First-principles data

Formula; Symmetry; Case; Method; Remark; Theoretical band gap [eV]; experiment
SnPbCd2SeTe3; Pm; -; DD-r2SCANH; -; 1.34; -
SiN2; Pa-3; -2.4% biaxial strain in the (001) plane; r2SCAN+D3(BJ); -; 5.96; -
ZrZn5; P2/m; -; SOGGA; -; 0.00; -
1T-HfSe2; P-3m1; -1.5% uniaxial strain along [11-20], other dimensions held; HSE06+D3(BJ); -; 0.95; unstrained HfSe2 (CdI2 type, P-3m1): band gap = 1.13 eV (indirect, optical absorption)
HfTiCu; I4mm; -3% uniaxial strain along [100]; HSE06; -; 0.00; -
Y4Se3O4; Amm2; on the lattice of La4Se3O4; HSE06; doubtful: the k-mesh, or the interpolation on it, may be too coarse; 1.12; -
MgPdZn2; P4/mmm; -; PBEsol; -; 0.00; -
CuI; C2/m; -; optB88-vdW; -; 1.73; CuI (F-43m): band gap = 2.95 eV
GaB2P2Sb; P3m1; at 10 GPa; HSE06; -; 0.61; -
ordered In0.4Ga0.2Al0.4N; R3m; +2% uniaxial strain along [1-100], other dimensions held; HSE06; -; 1.85; -
MgCdTeS; Cm; -; HSE06; -; 2.07; -
InTe; R3m; -1.5% biaxial strain in the (0001) plane; HSE06+D3(BJ); -; 0.91; unstrained InTe (tetragonal TlSe-type, I4/mcm): band gap = 0.4 eV (77 K, scanning tunnelling spectroscopy)
La3SnP4; Pm-3m; -; HSE06; -; 0.00; -
Cd2Si2AsP3; C2; -; PBEsol; -; 1.16; -
Ni2B; I4/mcm; +2% biaxial strain in the (001) plane, other dimensions held; HSE03; -; 0.00; unstrained Ni2B (I4/mcm): band gap = 0 eV (metallic, no gap)
Hg3S2Se; Immm; on the lattice of Cd3S2Se; LDA; -; 0.00; -
LuCoZn; Imma; -; PBEsol; -; 0.00; -
SrAlSi; P4/nmm; -; rSCAN; -; 0.00; SrAlSi (phase not stated): band gap = 0 eV (a metal, no gap)
InSnTe3; P-31m; -; SCAN; -; 0.32; -
Y3PS2; P-3m1; -; HSE06; -; 0.00; -
Zn5InGe; P4/mmm; -; HSE06; -; 0.00; -
Hg7Cu; Fmmm; -; HSE06; -; 0.00; -
BeZn3SeTe3; Amm2; -; PBEsol; -; 1.12; -
C2HgN2Te2; P21/c; -; MN12-SX; -; 2.55; -